First-principles data

| Compound | Symmetry | System | Method | Remark | Volume per atom [Å³/atom] | measured |
|---|---|---|---|---|---|---|
| InAlCdO4 | Imma, orthorhombic | - | MACE-MPA-0 (machine-learned potential) | - | 13 | - |
| CoRu2 | C2/c, monoclinic | - | PBEsol | - | 12 | - |
| Ti2CN | P-3m1, trigonal | - | LDA | - | 9 | - |
| Ru2Pt | Immm | - | HISS | - | 14 | - |
| Mg2IrAl3 | P63/mmc | - | PBEsol | - | 17 | - |
| ordered AuGaS0.5Se1.5 | C2, monoclinic | - | r²SCAN | doubtful: this method may have relaxed the cell to another structure than the given one | 24 | - |
| Pt2MgSi | I4/mmm, tetragonal | - | r²SCAN | - | 15 | - |
| ordered Ba0.5Sr0.5PtAs | P-3m1, trigonal | - | PBEsol | - | 24 | - |
| ordered Cs0.5K0.5ZnP | P-3m1, trigonal | - | vdW-DF | - | 28 | - |
| PdNi2Tl | P4/mmm | - | HSE03 | doubtful | 15 | - |
| ZnPd8 | I4/mmm, tetragonal | - | r²SCAN | - | 15 | - |
| Al2CuTi | Fm-3m, cubic | - | PBEsol | - | 14 | - |
| Zr2Hf2CN3 | P3m1, trigonal | - | r2SCAN+SOC | - | 12 | - |
| BaSWO6 | P3, trigonal | - | PBEsol | - | 15 | - |
| Nb3Te4 | P63/m, hexagonal | - | PBEsol | - | 25 | volume = 25.69 Å³/atom (diffraction) |
| Nb2RuAl3 | P63/mmc | - | r²SCAN | - | 15 | - |
| GaP | P42/mnm, tetragonal | - | optB88-vdW | - | 22 | GaP (F-43m): volume = 20.24 Å³/atom (diffraction) |
| GaHg2CuSe4 | I-42m, tetragonal | - | r²SCAN | - | 25 | - |
| AlGaBP3 | P3m1, trigonal | at 8 GPa | LDA | - | 16 | - |
| CoTiSb | P4/nmm, tetragonal | - | SevenNet-l3i5 (machine-learned potential) | - | 17 | - |
| ordered W0.75Mo0.25 | Cmmm, orthorhombic | - | PBEsol | - | 16 | - |
| Mg2STe | R3m | - | r²SCAN | - | 28 | - |
| NiAs-type TiS | - | - | r²SCAN | - | 15 | volume = 15.18 Å³/atom (diffraction) |
| AgBa2NaBr6 | R3, rhombohedral | - | PBEsol | - | 33 | - |